Simulation summary

r2SCAN+rVV10 run on Hg2CdTeSe2 (space group Cmc21) finished: heat of formation = -0.34 eV per atom
r2SCAN+rVV10 run on orthorhombic Ga2MoO6 (space group Pbcn) finished: heat of formation = -2.09 eV per atom
r2SCAN+rVV10 run on NaCl-type ErSb finished: heat of formation = -1.35 eV per atom [expt.: formation enthalpy -226.7 kJ/mol, or -1.175 eV/atom (EMF)]
r2SCAN meta-GGA run on monoclinic YGeTe3 (space group C2/m) finished: heat of formation = -0.89 eV per atom
r2SCAN meta-GGA run on tetragonal MgCdSi2P4 (space group I-4) finished: heat of formation = -0.41 eV per atom
r2SCAN+rVV10 run on cubic Nd3Cu3Sb4 (space group I-43d) finished: heat of formation = -0.90 eV per atom
r2SCAN+rVV10 run on tetragonal HgInAs2 (space group P-4m2) finished: heat of formation = 0.00 eV per atom
r2SCAN+U run on tetragonal Ba3VO5 (space group I4/mcm) finished: heat of formation = -2.94 eV per atom
r2SCAN meta-GGA run on cubic Ti8Co15Si8 (space group F-43m) finished: heat of formation = -0.68 eV per atom
r2SCAN+U run on orthorhombic Cu2O3 (space group Fdd2), spin-unpolarized finished: heat of formation = -0.48 eV per atom
vdW-DF3-opt2 run on rhombohedral TlAsO3 (space group R-3) finished: heat of formation = -1.24 eV per atom
r2SCAN+rVV10 run on monoclinic Ga2Al2GeSb2Te (space group C2) finished: heat of formation = -0.22 eV per atom